compound; symmetry; system; functional; remark; result; measured
TiSeTe; -; atomically thin sheet, uniaxial strain of +2% parallel to the shortest primitive vector, no Poisson relaxation; DFT (PBE); doubtful; work function Φ 5.02 eV; -
tetragonal ordered AlP0.2As0.8; I-4; (001) biaxial strain, ε = -1.5%; DFT (PBEsol); -; cell volume per atom 22.1 Å³/atom; -
rhombohedral Hf6Mn8Fe8Si7 (hafnium manganese iron silicide); R3m; -; DFT (PBE); -; "lattice constant a 8.134 Å; lattice parameter c 19.87 Å"; -
trigonal intermetallic Ag2AuAl; P3m1; at a pressure of 2.5 GPa; r2SCAN meta-GGA; -; "density of electronic states g(E) within roughly 0.2 eV on either side of the Fermi level 0.181 states/eV per atom; mean carrier speed at the Fermi energy 11.51 10⁵ m/s"; -
hexagonal AlBNAs; P-6m2; -; DFT-LDA; -; lowest q = 0 optical phonon frequency ν_opt (minus sign if imaginary) -73.91 cm⁻¹; -
hexagonal Ca3FeAl2Si3 (calcium iron aluminum silicide); P6_3/mmc; -; DFT (PBE); -; cell volume per atom 21.6 Å³/atom; -
orthorhombic GeZr2O6; C222; -; HSEsol; -; calculated min. direct gap 6.191 eV; -
rhombohedral AgCrS2 (silver chromium sulfide); R3m; -; PBE+U; -; maximum local spin moment 3.129 Bohr magnetons; ordered moment 2.66 μB (for Cr, at 1.5 K, by neutron diffraction, on a powder)
tetragonal NaMgAs (sodium magnesium arsenide); P4/nmm; uniaxial strain ε = -0.75% along [001]; LDA+SOC; -; calculated bandgap 0.73 eV; -
cubic TiCaO3; Pm-3m; -; PBE+U; -; calculated min. direct gap 2.790 eV; TiCaO3 (orthorhombic perovskite, Pnma): smallest direct gap 3.5 eV (Gamma-Gamma, approximate)
monoclinic NaOH; -; (001) biaxial strain, ε = -2%; PBE+D4; -; average electron effective mass 0.48 m_e; -
rhombohedral SbBN2; R3m; -; DFT (PBEsol); -; "calculated density 6.372 g/cm³; mean NN distance 1.725 Å; lattice constant a 2.879 Å; lattice parameter c 17.49 Å; mean Sb-site bond distance (CN = 4) 2.240 Å"; -
monoclinic BiAl3O6 (bismuth aluminum oxide); Cm; -; r2SCAN meta-GGA; -; calculated bandgap 0.54 eV; -
γ-CuBr; -; uniaxial strain ε = +2% along [111]; optB86b-vdW; -; lowest q = 0 optical phonon frequency ν_opt (minus sign if imaginary) 128.0 cm⁻¹; -
trigonal ordered Si0.5Ge0.5; P3m1; at a pressure of 3 GPa; AM05; -; cell volume per atom 20.8 Å³/atom; -
orthorhombic intermetallic CoPt2Ni; Pmmm; -4.5% biaxial strain in (001), no Poisson relaxation; AM05; -; total magnetic moment per atom 0.65 μB per atom; -
tetragonal MgTiO3 (magnesium titanium oxide); I4/mcm; -; SevenNet-0 (machine-learned potential); -; lowest q = 0 optical phonon frequency ν_opt (minus sign if imaginary) -260.5 cm⁻¹; -
rhombohedral SnSi5C6; R3; (0001) biaxial strain, ε = -0.8%; PBE+D3(BJ); -; hole effective mass (harmonic mean over directions) 0.651 m_e; -
trigonal GaAl2As3 (gallium aluminum arsenide); P3m1; -; DFT (PBEsol); -; "Voigt–Reuss–Hill shear modulus 40.67 GPa; Young's modulus (Voigt–Reuss–Hill average) 102.6 GPa"; -
trigonal ordered ZnSe0.5Te0.5; P3m1; -; DFT (PBEsol); -; "elastic constant C13 32.41 GPa; elastic constant C33 110.7 GPa; elastic constant C44 20.87 GPa"; -
orthorhombic intermetallic FeIr2Sn7; Fmm2; -; DFT (PBE); -; maximum local spin moment 0.000 Bohr magnetons; -
WMoO6; P4cc; -; DFT-LDA; doubtful; average electron effective mass 0.23 m_e; -
trigonal ZnCdSSe; P3m1; (0001) biaxial strain, ε = +1.5%; PET-MAD-S 1.6 (machine-learned potential); -; "strain energy 3.346 meV/atom; avg. in-plane stress (+ = tension) 1.478 GPa"; -
hexagonal TiNbAlC (titanium niobium aluminum carbide); P6_3mc; -; SCAN; doubtful: it includes the strain energy of another functional's geometry; energy per atom referenced to the P-3m1 atomic arrangement -23.37 meV/atom; -